{"compound": "TaNbC2", "space_group": "R-3m", "method": "DFT (LDA)", "density of electronic states g(E) within roughly 0.4 eV on either side of the Fermi level [states/eV per atom]": 0.331, "energy relative to the P4/mmm ordering [meV atom⁻¹]": -0.987}
{"compound": "ordered Mo₀.₂₅W₀.₇₅S₂", "space_group": "Imm2, no. 44", "system": "-1% equibiaxial strain in (010)", "method": "DFT (LDA)", "calculated band gap Eg [eV]": 0.72, "experiment": "Mo0.25W0.75S2 (alloy, P63/mmc): band gap 2.27 eV (1 layer, 300 K, scanning tunnelling spectroscopy)"}
{"compound": "LaYAl₂O₆", "space_group": "R32, no. 155", "system": "under uniaxial strain of -3% in the [0001] direction", "method": "HSE06@PBE", "calculated band gap Eg [eV]": 6.64}
{"compound": "ErPtFeGe₂", "space_group": "P2₁/m, no. 11", "method": "DFT-PBE", "unit-cell edge length a [Å]": 3.908, "unit-cell edge length b [Å]": 3.909, "lattice parameter c [Å]": 11.42, "angle β between the conventional lattice vectors a and c [°]": 90.40}
{"compound": "H3TeCCl3", "space_group": "P21/c", "system": "-1% uniaxial strain along [010]", "method": "HSE06@PBE", "calculated band gap Eg [eV]": 4.04}
{"compound": "SrCa2F6", "space_group": "I4/mmm", "system": "+2% biaxial strain in the (001) plane", "method": "DFT-PBE", "unit-cell edge length a [Å]": 4.053, "lattice parameter c [Å]": 16.77, "calculated density [g/cc]": 3.397, "mean nearest-neighbour distance [Å]": 2.446, "shortest center-to-vertex distance in the F coordination polyhedron [Å]": 2.435, "maximum first-shell F–neighbour separation r_max [Å]": 2.967}
{"compound": "Ba₃CaMn₄O₁₂", "space_group": "P3̄m1, no. 164", "method": "DFT-PBE", "remark": "not the ground state", "calculated density [g/cc]": 5.593, "mean nearest-neighbour distance [Å]": 2.108, "unit-cell edge length a [Å]": 5.633, "lattice parameter c [Å]": 9.332, "⟨dNN⟩ (Ca site, 12-fold coordination) [Å]": 2.875}
{"compound": "SnCdS₂", "space_group": "P4/mmm, no. 123", "method": "DFT (r2SCAN)", "calculated density [g/cc]": 5.499, "mean nearest-neighbour distance [Å]": 2.811, "unit-cell edge length a [Å]": 3.982, "lattice parameter c [Å]": 5.622, "⟨dNN⟩ (Cd site, 6-fold coordination) [Å]": 2.814}
{"compound": "TaHf2C3", "space_group": "P-3m1", "method": "DFT (LDA)", "density of electronic states g(E) within roughly 0.2 eV on either side of the Fermi level [states/eV per atom]": 0.237}
{"compound": "WReS₂Se₂", "space_group": "P3̄m1, no. 164", "method": "PBE+D3(BJ)", "density of electronic states g(E) within roughly 0.4 eV on either side of the Fermi level [states/eV per atom]": 0.437}
{"compound": "YSc₂In₂N₅", "space_group": "Imm2, no. 44", "method": "r2SCAN+D3(BJ)+SOC", "remark": "doubtful", "orientationally averaged effective hole mass (harmonic average) [mₑ]": 0.440}
{"compound": "VNb₂MoSi₈", "space_group": "P4/mmm, no. 123", "method": "PET-OMat-S (machine-learned potential)", "bulk modulus B [GPa]": 170}
{"compound": "KRbCd₂O₃", "space_group": "R3̄m, no. 166", "system": "external pressure of 3 GPa", "method": "PET-OMat-S (machine-learned potential)", "cell volume per atom [Å3/atom]": 23.8}
{"compound": "SnTiSi₂O₈", "space_group": "Cmmm, no. 65", "method": "DFT (r2SCAN)", "bulk modulus B [GPa]": 264}
{"compound": "YCd₄PO₄", "space_group": "P4/mmm, no. 123", "system": "+2.4% equibiaxial strain in (001)", "method": "rev-vdW-DF2", "remark": "doubtful: it includes the strain energy of another functional's geometry", "E(ε) − E(0) [meV atom⁻¹]": 16.50}
{"compound": "purple plague (gold dialuminide)", "space_group": "Fm3̄m, no. 225", "method": "PET-OMAD-S (machine-learned potential)", "E_form [eV per atom]": -0.44, "experiment": "formation enthalpy -30.2 kcal/mol (298 K)"}
{"compound": "P2O2S", "space_group": "I4/mmm", "method": "MACE-MPA-0 (machine-learned potential)", "remark": "without LO-TO splitting", "highest phonon wavenumber at q = 0 (without LO–TO splitting) [cm^-1]": 398}
{"compound": "TiNb₂MoN₄", "space_group": "P3m1, no. 156", "system": "-0.5% equibiaxial strain in (112̄0)", "method": "PET-MAD-S 1.6 (machine-learned potential)", "E(ε) − E(0) [meV atom⁻¹]": 0.877, "mean biaxial stress (tension positive) [GPa]": -2.773}
{"compound": "Sn₂CO₂", "system": "atomically thin sheet, ε_biax = +3% in plane", "method": "DFT (r2SCAN)", "minimum optical phonon frequency ω_min at the Γ point (imaginary modes negative) [cm^-1]": 118.1}
{"compound": "LiAgFeO2", "space_group": "C2/c", "method": "PBE+U", "E_form [eV per atom]": -1.29}
{"compound": "PbCdSe₂", "space_group": "R3m, no. 160", "method": "PBEsol+D3(BJ)", "calculated band gap Eg [eV]": 1.00}
{"compound": "ordered ZnS₀.₅Se₀.₅", "space_group": "P3m1, no. 156", "system": "-0.75% equibiaxial strain in (0001)", "method": "RPBE", "calculated minimum direct band gap [eV]": 1.421}
{"compound": "cubic Sr₂CdWO₆", "system": "external pressure of 2 GPa", "method": "DFT (r2SCAN)", "remark": "doubtful", "effective mass of electrons [mₑ]": 2.11}
{"compound": "ordered Mg₀.₂Zn₀.₈Te", "space_group": "R3m, no. 160", "method": "DFT-PBE", "unit-cell edge length a [Å]": 4.411, "lattice parameter c [Å]": 54.24, "calculated density [g/cc]": 5.034, "mean nearest-neighbour distance [Å]": 2.687}
{"compound": "ScGaAl₂N₄", "space_group": "P3m1, no. 156", "system": "-0.5% equibiaxial strain in (0001)", "method": "DFT-PBEsol", "effective mass of electrons [mₑ]": 0.98}
{"compound": "GaB₅N₃P₃", "space_group": "Amm2, no. 38", "method": "r2SCAN+D3(BJ)", "calculated density [g/cc]": 2.715, "mean nearest-neighbour distance [Å]": 1.615, "unit-cell edge length a [Å]": 6.808, "unit-cell edge length b [Å]": 8.946, "lattice parameter c [Å]": 5.197, "mean first-shell distance ⟨R⟩ for the Ga site [Å]": 1.759}
{"compound": "Ti₂CdSi", "space_group": "I4/mmm, no. 139", "method": "PET-OMAD-S (machine-learned potential)", "modulus of rigidity (Hill average) [GPa]": 51.75, "VRH Young's modulus [GPa]": 135.8, "maximum phonon frequency at Γ (simulation cell) [cm^-1]": 311.1, "energy relative to the Pmmm ordering [meV atom⁻¹]": 4.708}
{"compound": "CdMg₂Bi₂", "space_group": "P3̄m1, no. 164", "method": "DFT-PBEsol", "calculated density [g/cc]": 6.822, "mean nearest-neighbour distance [Å]": 2.982, "unit-cell edge length a [Å]": 4.681, "lattice parameter c [Å]": 7.428, "⟨dNN⟩ (Cd site, 6-fold coordination) [Å]": 3.156}
{"compound": "rhombohedral perovskite potassium metaniobate", "method": "DFT-PBE", "calculated minimum direct band gap [eV]": 3.357}
{"compound": "TiCrTe₂", "space_group": "P3̄m1, no. 164", "method": "DFT-PBE", "cell volume per atom [Å3/atom]": 22.6}
{"compound": "CaF2-type cobalt disilicide", "method": "DFT (r2SCAN)", "minimum optical phonon frequency ω_min at the Γ point (imaginary modes negative) [cm^-1]": 339.3}
{"compound": "AsAlO₃", "space_group": "R3m, no. 160", "method": "DFT-PBE", "Debye temperature derived from elastic moduli [K]": 470.6}